First-principles data

Sr2HgCrS4 [P4/mmm]
functional: PBEsol
lattice parameter along the a axis: 4.530 angstrom
lattice parameter c: 10.42 angstrom
mass per unit volume: 4.317 g/cm3
mean distance to the closest neighbouring atom: 2.480 angstrom
shortest Cr–X distance (X in the first shell): 2.265 angstrom
largest Cr–ligand distance in the first coordination shell: 2.265 angstrom

SnGeS4 [P3m1]
functional: r2SCAN
remark: doubtful
orientationally averaged effective hole mass (harmonic average): 1.328 m0

monoclinic In3Al3P4As2 [Cm]
functional: PET-OMat-S+D3(BJ) (machine-learned potential)
cell volume per atom: 23.6 Å^3/atom

rhombohedral Sc4YN5 [R-3m]
functional: LDA
average DOS within approximately ±0.2 eV of the Fermi level: 0.035 states/eV per atom

orthorhombic Nb2S5 [Pbam]
functional: PET-MAD-S 1.6 (machine-learned potential)
bulk modulus K: 16 GPa

orthorhombic SnTeO4 [Cmmm]
functional: PBEsol
largest Te–ligand distance in the first coordination shell: 2.179 angstrom

rhombohedral Ni4AuCuSn2 [R-3m]
functional: PW91
remark: doubtful: it includes the strain energy of another functional's geometry
formation energy per atom: -0.09 eV atom⁻¹

tetragonal Zr3GeO8 [I-42m], +1.6% isotropic strain within the (001) plane
functional: LDA
cell volume per atom: 10.8 Å^3/atom
measured: unstrained Zr3GeO8 (I-42m): volume 10.91 Å³/atom (diffraction)

monoclinic Na2CaSnO4 [C2/m], -0.8% isotropic strain within the (010) plane
functional: PBEsol
E_strain: 1.038 meV/atom
half-trace of the in-plane stress tensor (compression negative): -1.455 GPa

Pt2Pd2GeSi3 [Pm]
functional: MACE-MPA-0 (machine-learned potential)
lowest optical phonon frequency at Γ (imaginary shown as negative): 51.46 cm^-1

Hf3Nb5C2N6 [Amm2], +2% biaxial strain in the (001) plane, other dimensions held
functional: LAK
average DOS within approximately ±0.4 eV of the Fermi level: 0.315 states/eV per atom

cubic diamond (C)
functional: PBEsol
bulk modulus K: 435 GPa
measured: bulk modulus 443 GPa (diamond)

rhombohedral Li2TaSbO6 [R-3]
functional: vdW-DF-C09
lowest optical phonon frequency at Γ (imaginary shown as negative): 64.13 cm^-1

orthorhombic H [Cmmm], +2.25% shear deformation between [010] and [100]
functional: LDA
theoretical smallest direct gap: 8.252 eV
measured: unstrained H2 (solid, P63/mmc): band gap 15.0 eV (solid molecular hydrogen)

orthorhombic K2PdO2 [Immm]
functional: SCAN
theoretical E_gap: 1.85 eV

trigonal LiAgB2C2 [P-3m1]
functional: PBE
formation energy per atom: -0.01 eV atom⁻¹

tetragonal HfGeO4 [P4/mmm]
functional: PBEsol
cell volume per atom: 9.9 Å^3/atom
measured: HfGeO4 (I41/a): volume 10.34 Å³/atom (diffraction)

monoclinic VPtTe4 [P2/m]
functional: LDA
magnetic moment per atom: 0.24 μ_B/atom

cubic Ba2ZrSnO6 [Fm-3m]
functional: PBEsol
mass per unit volume: 6.742 g/cm3
mean distance to the closest neighbouring atom: 2.244 angstrom
lattice parameter along the a axis: 8.301 angstrom
Ba-site bond length averaged over the 3 nearest neighbours: 2.935 angstrom

rhombohedral InGaO3 [R32]
functional: PET-MAD-S 1.6 (machine-learned potential)
cell volume per atom: 11.1 Å^3/atom
measured: InGaO3 (P63/mmc): volume 11.42 Å³/atom (diffraction)

CsCl-type TlI
functional: PBE
electron effective mass: 0.31 m0

tetragonal MgSn3O4 [P4mm]
functional: r2SCAN+rVV10
remark: doubtful: the cell is unstable against strain in DFT
c11: 118.0 GPa
c12: 87.90 GPa
c13: 11.98 GPa
c33: 25.31 GPa
c44: -15.20 GPa

orthorhombic HfTiSiGe [Pmm2]
functional: PBEsol
theoretical E_gap: 0.00 eV

monoclinic Ge2COS [Cc]
functional: MACE-MPA-0 (machine-learned potential)
G_VRH: 29.56 GPa
Hill-averaged Young's modulus: 72.22 GPa